When Ga2S2Te [I41md] (-0.5% uniaxial strain along [100]) is calculated with DSH, the theoretical smallest direct gap is 3.592 eV.

We ran AK13 on GaY₃Se₄S₂ [No. 1] (ε_biax = +3.6% in the (001) plane) and found that its theoretical smallest direct gap is 2.559 eV.

We ran DFT-PBEsol on GeTiO₃ [No. 87] and found that its theoretical smallest direct gap is 1.472 eV.

When ZrSn₃S₄Se₄ [No. 10] is calculated with HSE06+D3(BJ), the theoretical smallest direct gap is 1.419 eV.

When SnBr₂I₂ [No. 15] (at p = 0.5 GPa) is calculated with HSE06+D3(BJ), the theoretical smallest direct gap is 3.016 eV.

When silver sodium indium telluride (AgNaIn₂Te₄) [No. 121] is calculated with MN15, the theoretical smallest direct gap is 1.884 eV.

When C₁₈H₈N₄O₂ [No. 12] is calculated with DFT (LDA), the theoretical smallest direct gap is 1.337 eV.

We ran SCAN on MoW₂Se₄Te₂ [No. 156] (ε_biax = -0.75% in the (0001) plane) and found that its theoretical smallest direct gap is 1.089 eV.

Experimentally, unstrained CuAlS2 (I-42d) has a hole mass of 1.1 m_e (single crystal, heavy holes, topmost valence band V1, from exciton translation mass 1.0-1.3, exciton reflectivity analysis). Experimentally, unstrained CuAlS2 (chalcopyrite, I-42d) has a band gap of 3.5 eV (direct). When copper aluminum sulfide (CuAlS₂) [No. 84] (in the CuAlSe₂ lattice) is calculated with DFT-HSE06, the theoretical smallest direct gap is 4.461 eV and the hole mass (harmonic mean over directions) is 1.556 m_e.

As measured, HfPbO3 (perovskite, Pbam) has a band gap of 3.4 eV (optical measurement). When cubic HfPbO₃ [No. 221] is calculated with DFT-PBEsol, the theoretical smallest direct gap is 2.349 eV.

We ran mBJ on magnesium tungsten nitride (Mg₃WN₄) [No. 12] (ε_biax = +0.5% in the (001) plane) and found that its theoretical smallest direct gap is 3.449 eV.

We ran DFT-HSE06 on indium aluminum gallium sulfide (In₂AlGaS₄) [No. 5] and found that its theoretical smallest direct gap is 1.294 eV.

We ran DFT-r2SCAN on Pb2H3Br [P-3m1] (remark: doubtful: the gap is so narrow that the bands may be crossed or inverted) and found that its theoretical smallest direct gap is 2.050 eV.

We ran DFT-HSE06 on cesium sodium gold antimonide (Cs₃NaAu₂Sb₂) [No. 6] and found that its theoretical smallest direct gap is 1.452 eV.

We ran r2SCANh on Ga₂ClBr₅ [No. 6] and found that its theoretical smallest direct gap is 4.704 eV.

We ran evGW0@PBEsol on barium aluminum hafnium oxide (BaAl₂Hf₂O₈) [No. 147] (in the BaAl₂Ti₂O₈ lattice) and found that its theoretical smallest direct gap is 6.610 eV.

We ran mBJ on lead beryllium sulfide (Pb₃Be₂S₅) [No. 12] and found that its theoretical smallest direct gap is 1.522 eV.

We ran DD-RSH-CAM on rubidium lithium lanthanum chloride (RbLi₂LaCl₆) [No. 148] and found that its theoretical smallest direct gap is 8.973 eV.

As measured, InGaZnO4 (R-3m) has a band gap of 3.5 eV (single crystal). We ran B3LYP on indium gallium zinc oxide (InGaZnO₄) [No. 160] and found that its theoretical smallest direct gap is 3.277 eV.

When strontium titanium oxide (Sr₂Ti₃O₈) [No. 12] is calculated with DFT-HSE06, the theoretical smallest direct gap is 4.644 eV and the median energy of the optical transitions is 8.628 eV.

When Sc6WO12 [R-3] (at 4.5 GPa) is calculated with DFT-HSE06, the theoretical smallest direct gap is 4.364 eV.

When CaCsSbCl₆ [No. 149] is calculated with revTPSS, the theoretical smallest direct gap is 3.705 eV.

We ran sX-LDA on Ga₂CuPS₂ [No. 119] and found that its theoretical smallest direct gap is 1.525 eV and its hole mass (harmonic mean over directions) is 0.349 m_e.

We ran r2SCANh on titanium tin oxide (Ti₃SnO₈) [No. 3] (+1.5% strain along the [100] axis, no transverse cell relaxation) and found that its theoretical smallest direct gap is 3.819 eV.

When potassium lithium zinc oxide (KLiZn₃O₄) [No. 8] (ε_biax = +1.5% in the (001) plane) is calculated with r2SCANh, the theoretical smallest direct gap is 3.021 eV.

In the lab, ZnCu2GeS4 (Pmn21) shows a smallest direct gap of 2.38 eV (300 K, electrolyte electroreflectance). When ZnCu₂GeS₄ [No. 40] is calculated with HLE17, the theoretical smallest direct gap is 1.051 eV.

We ran DFT (LDA) on silver scandium aluminum selenide (AgSc₄AlSe₈) [No. 111] (-2.4% axial strain in the [100] direction) and found that its theoretical smallest direct gap is 1.602 eV.

Experiment gives unstrained AgInO2 (3-layer polytype, R-3m) a smallest direct gap of 3.0 eV (powder, diffuse reflectance). When delafossite AgInO₂ [No. 166] (under +2.25% shear between [1-100] and [11-20]) is calculated with DFT-r2SCAN, the theoretical smallest direct gap is 1.467 eV.

When lithium indium oxide (LiInO₂) [No. 166] is calculated with ωB97X, the theoretical smallest direct gap is 7.989 eV.

When Cs₃SF [No. 221] (in the Rb₃SF lattice) is calculated with evGW@r2SCAN, the theoretical smallest direct gap is 5.027 eV.

When Rb2CaBr2I2 [I4/mmm] is calculated with AM05, the theoretical smallest direct gap is 3.949 eV.

We ran SOGGA11-X on C₁₈Cl₁₂ [No. 15] and found that its theoretical smallest direct gap is 4.308 eV.